How well do first-principles methods describe BaCeSn2S6 (Pmc21)?

Volume. Calculations give 24.55 Å³/atom with r2SCAN. Experiment gives 23.97 Å³/atom (153 K, diffraction).

Density. Calculations give 4.78 g/cm³ with r2SCAN. In the lab it is 4.899 g/cm³ (orthorhombic, calculated from X-ray cell).